First-principles data

PBE0@PBE predicts that tetragonal ZrO2 has a theoretical energy band gap of 6.8 eV. Experimentally, it has a band gap of 5.8 eV (tetragonal).
PBE predicts that orthorhombic Sr2ZrPbO6 (space group Pmm2) has a theoretical energy band gap of 0.8 eV.
HSE06 gives orthorhombic ordered Hf0.25Zr0.75Se2 (space group Pmmm) a theoretical energy band gap of 0.0 eV.
PBE gives a 2D form of PtSSe (+1.6% biaxial strain in its plane) a theoretical energy band gap of 1.5 eV.
LDA predicts that monoclinic ordered Ge0.5625Si0.4375 (space group Pm) (+2.4% biaxial strain in the (100) plane, other dimensions held) (remark: doubtful: the gap is so narrow that the bands may be crossed or inverted) has a theoretical energy band gap of 0.1 eV.
HSE06 gives monoclinic ordered Sn0.1Si0.4Ge0.5 (space group Cm) (+1.6% uniaxial strain along [001]) (remark: doubtful: the k-points may have missed a band edge, or a crossing of bands) a theoretical energy band gap of 0.9 eV.
GLLB-SC gives InAl7N8 (space group Pm) (on the lattice of GaAl7N8) a theoretical energy band gap of 4.9 eV.
rSCAN gives orthorhombic ordered AlP0.25As0.75 (space group Amm2) a theoretical energy band gap of 1.7 eV.
HSE06@PBE gives 4H-SiC (space group P63mc) (+2.4% biaxial strain in the (0001) plane, other dimensions held) a theoretical energy band gap of 3.0 eV. In experiments on unstrained SiC (4H, P63mc), the band gap is 3.26 eV (below 5 K).
GW (G0W0@PBEsol) gives wurtzite GaP (space group P63mc) a theoretical energy band gap of 2.0 eV. In experiments on GaP (P63mc), the band gap is 2.19 eV (nanostructure, film, 10 K, photoluminescence excitation).
HSEsol predicts that antiperovskite La3InO has a theoretical energy band gap of 0.0 eV. In the lab, La3InO (Pm-3m) shows a band gap of 0 eV (perovskite, a metal, no gap).
BLYP predicts that tetragonal Ba2ZrPbO6 (space group P4/mmm) has a theoretical energy band gap of 0.0 eV.
r2SCAN predicts that tetragonal Y2O3 (space group P42/mcm) has a theoretical energy band gap of 0.9 eV. As measured, Y2O3 (Ia-3) has a band gap of 5.6 eV (approximate value).
r²SCAN+rVV10 predicts that monoclinic Ag3In3SnSb (space group Pm) (+2.4% biaxial strain in the (010) plane, other dimensions held) has a theoretical energy band gap of 0.0 eV.
GW (G0W0@PBE) gives CsPbBr2Cl (space group P4/mmm) (+1% biaxial strain in the (110) plane) a theoretical energy band gap of 2.3 eV. Experiment gives unstrained CsPbBr2Cl (alloy, Pnma) a band gap of 2.59 eV.
HSE06 predicts that zinc-blende ScN (space group F-43m) (at 4.5 GPa) has a theoretical energy band gap of 3.6 eV. Measurements on ScN (Fm-3m) at ambient pressure find a band gap of 0.9 eV.
PBE gives monoclinic AgCu7O4 (space group C2/m) (+4.5% biaxial strain in the (001) plane) a theoretical energy band gap of 0.5 eV.
HSE06 predicts that monoclinic ordered Hf0.5Ti0.5TaO4 (space group Pm) (at 8 GPa) has a theoretical energy band gap of 0.0 eV.
PBE predicts that rhombohedral Ba2BiTaO6 (space group R-3) (+1% biaxial strain in the (0001) plane) has a theoretical energy band gap of 2.6 eV. Experiment gives Ba2BiTaO6 (R-3) a band gap of 3.2 eV (film, 40 nm, optical absorption).
LDA gives monoclinic ZrTi6PtSi8 (space group Pm) (at 5 GPa) a theoretical energy band gap of 0.0 eV.
PBEsol gives orthorhombic Ba2ScTaO6 (space group Pmm2) a theoretical energy band gap of 1.2 eV. In the lab, Ba2ScTaO6 (Fm-3m) shows a band gap of 4.66 eV (powder, diffuse reflectance).
PBE predicts that rhombohedral Sc4IrPtGa2 (space group R-3m) (+0.8% biaxial strain in the (0001) plane) has a theoretical energy band gap of 0.0 eV.
PBEsol predicts that m-HfO2 (-1.2% biaxial strain in the (001) plane) has a theoretical energy band gap of 4.0 eV. Experiment gives unstrained HfO2 (monoclinic, P21/c) a band gap of 6.0 eV (approximate).
PBEsol predicts that tetragonal ordered In0.25Ga0.25Al0.5N (space group I-42m) (+2.25% shear strain between [100] and [001]) has a theoretical energy band gap of 1.7 eV.